DFT results

At the DFT (PBE) level, In3B3P5As (P3m1) (-2% uniaxial strain along [0001]) shows a lattice constant a of 3.714 Å, a length of lattice vector c of 18.76 Å, a mass per unit volume of 4.496 g/cm3, a ⟨dNN⟩ of 2.181 Å, a shortest P–neighbor distance in the first coordination shell of 1.944 Å and a maximum first-shell P–neighbour separation r_max of 2.459 Å.
According to DFT (PBEsol), B2 Ge1 Lu1 Ni2 (I4/mmm) has a V/N of 13 Å^3/atom.
According to PBE+D3(BJ), Cu2 Mg1 Se2 (P-4m2) has a V/N of 19 Å^3/atom.
At the DFT (PBEsol) level, Al2 Ga1 In1 N4 (Pm) (under biaxial strain of +2.4% in the (010) plane) shows a V/N of 12 Å^3/atom.
At the DFT (PBEsol) level, InGaAsSb (Pmm2) (-2.4% biaxial strain in the (100) plane) shows a maximum first-shell In–neighbour separation r_max of 2.755 Å and a strain perpendicular to the (100) plane of 1.955 %.
At the DFT-LDA level, Pb3 Sn1 Te4 (P4/mmm) shows a ΔHf of -0.3 eV atom⁻¹.
At the DFT-LDA level, Mo1 S6 Sn2 (R-3) (-1.5% axial strain along [0001] at fixed cross-section) shows a computed E_gap of 0.0 eV.
According to PBE+D4, Al1 Hg1 In1 Se2 Te2 (C2) has a direction-averaged hole mass mh (harmonic mean) of 0.227 m₀.
According to DFT-LDA, TiNbAlC (P-3m1) (-1.2% uniaxial strain along [1-100]) (remark: doubtful: the k-mesh, or the interpolation on it, may be too coarse) has an electronic density of states near the Fermi level (within about 0.2 eV) of 0.290 states/eV per atom.
At the DFT (PBE) level, MgCdTe2 (R3m) shows a lowest optical phonon frequency at Γ (imaginary shown as negative) of 34.27 cm^-1.
According to GLLB-SC, O4 Sn1 Ti1 (Pnc2) (-0.8% strain applied along the [010] axis) (remark: doubtful) has a direction-averaged hole mass mh (harmonic mean) of 2.092 m₀.
Experimentally, BaSe (Fm-3m) has a band gap of 3.6 eV. At the GW (G₀W₀@PBE) level, rock salt barium monoselenide (Fm-3m) shows a computed E_gap of 3.2 eV.